Computed values

compound	symmetry	system	theory	remark	result	measured
PtIn2GeO6	R3	+2.4% axial strain in the [0001] direction	MACE-MPA-0 (machine-learned potential)	-	mean atomic volume 12.4 Å³/atom	-
Hf2CN	P4/mmm	-	DFT (PBEsol)	-	mean atomic volume 11.8 Å³/atom	-
Rb2KAu3Bi2	R-3m	+1.5% shear strain between [0001] and [11-20]	WC	-	electron effective mass m* 0.38 m₀	-
MnZn3Te2Se2	Cmm2	-	DFT-LDA	not the ground state	total magnetic moment per atom 0.62 μ_B/atom	-
LiIn5S4Se4	P-42m	-	HSE06 hybrid DFT	-	computed E_gap 2.13 eV	-
C2H5N7O4	P21/c	-	HSE06+D3(BJ)	-	computed lowest direct bandgap 3.404 eV	-
La2Sc4Bi2S	Cm	-	BEEF-vdW	doubtful: it includes the strain energy of another functional's geometry	heat of formation -0.69 eV per atom	-
C2HgN2Se2	P21/c	-	r2SCAN+D3(BJ)-ATM	-	hole conductivity effective mass (directional harmonic mean) 1.240 m₀	-
Hf2Ni2Au	P4/mbm	-	r2SCAN meta-GGA	-	DOS within ~0.2 eV of E_F 0.505 states/eV per atom	-
Sc2GeSe	C2/c	-	SevenNet-l3i5 (machine-learned potential)	-	mean atomic volume 21.0 Å³/atom	-
A15 V3Pd	-	+1% axial strain in the [111] direction	PET-OMAD-S (machine-learned potential)	-	E_strained − E_unstrained 0.833 meV/atom; uniaxial normal stress (compression negative) 1.988 GPa	-
Sc3AsSeS	Imm2	-0.5% equibiaxial strain in (001)	HSE06 hybrid DFT	-	DOS within ~0.2 eV of E_F 0.355 states/eV per atom	-
L10 CoPt	-	parallel magnetic moments	DFT (PBEsol)	-	mean atomic volume 12.9 Å³/atom	CoPt (P4/mmm): volume 13.34 Å³/atom (diffraction)
Cs2Rb2AgAuP2	C2	-	HSE06 hybrid DFT	-	computed lowest direct bandgap 1.627 eV; hole conductivity effective mass (directional harmonic mean) 1.607 m₀	-
BaSr2RhO5	Immm	-	DFT (PBEsol)	-	heat of formation -2.27 eV per atom	-
Zr2AuGa3	R-3m	+2.4% equibiaxial strain in (11-20)	WC	-	DOS within ~0.2 eV of E_F 0.553 states/eV per atom	-
GaB2NSb2	P3m1	-	PET-MAD-S 1.6 (machine-learned potential)	-	G_VRH 70.19 GPa; aggregate Young's modulus Y (VRH) 171.4 GPa; second-order elastic constant C11 209.4 GPa; second-order elastic constant C12 57.25 GPa; second-order elastic constant C13 36.30 GPa; second-order elastic constant C33 244.0 GPa	-
YCoAl4	Cmcm	-	DFT (PBEsol)	-	mean atomic volume 16.8 Å³/atom	-
CaTiIrAl	P-42m	-	r2SCAN meta-GGA	-	heat of formation -0.42 eV per atom	-
Cu2Sn2PBi3	C2	-	PET-MAD-S 1.6 (machine-learned potential)	-	mean atomic volume 28.6 Å³/atom	-
K2InBiI6	R3	-	r2SCAN meta-GGA	-	electron effective mass m* 0.36 m₀	-
Ca3In4O9	R32	-	SevenNet-l3i5 (machine-learned potential)	without LO-TO splitting	maximum zone-center phonon frequency (no LO-TO splitting) 605 1/cm	-
Y4Co3Zn	Pmm2	-	DFT (PBEsol)	-	largest Y–ligand distance in the first coordination shell 3.155 Å	-
Ca2Bi2O7	C2/m	-	HSE06 hybrid DFT	-	absorption edge at α = 10 μm⁻¹ 3.083 eV; reflectance (589 nm) 12.79 %; refractive index at a wavelength of 589 nm 2.113; imaginary part of the refractive index at 589 nm 0.000; refractive index at a wavelength of 193 nm 1.881; imaginary part of the refractive index at 193 nm 0.386	-
PbS	Cmcm	-	DFT-LDA	-	electron effective mass m* 0.14 m₀	PbS (Fm-3m): electron mass 0.16 m_e (300 K, n-type, 1-17e17 cm-3, apparent Faraday mass assuming spherical energy surfaces, Faraday rotation)
Rh2MnIn	P4/mmm	-	r2SCAN meta-GGA	-	heat of formation -0.50 eV per atom	-
Nb2Pt2Se5Te3	P3m1	-	rVV10	-	DOS within ~0.4 eV of E_F 0.504 states/eV per atom; G_VRH 22.69 GPa; aggregate Young's modulus Y (VRH) 57.40 GPa; second-order elastic constant C11 114.5 GPa; second-order elastic constant C12 33.65 GPa; second-order elastic constant C13 26.14 GPa	-
CdO	Fm-3m	-1% biaxial strain in the (001) plane	DFT-LDA	-	DOS within ~0.2 eV of E_F 0.192 states/eV per atom; mean carrier speed at the Fermi energy 2.304 10⁵ m/s	-
MnCo7	Fm-3m	+1% equibiaxial strain in (001)	LAK	-	total magnetic moment per atom 1.98 μ_B/atom	-
Co7Au	Fm-3m	-	SevenNet-0 (machine-learned potential)	doubtful: the cell is unstable against strain in DFT	polycrystalline P-wave velocity 4.965 km s⁻¹; S-wave velocity of the polycrystalline material 2.317 km s⁻¹; Debye temperature from elastic constants 339.4 K	-
Ti2V3Rh	R-3m	-	PBEsol+DMFT	-	largest persistent d-electron local moment in the paramagnet 0.185 μB; largest instantaneous d-shell magnetic moment 1.909 μB; quasiparticle mass enhancement 1.243	-
Ga7AlTe3Se5	P3m1	-	HSE06+D3(BJ)	doubtful	electron effective mass m* 0.51 m₀	-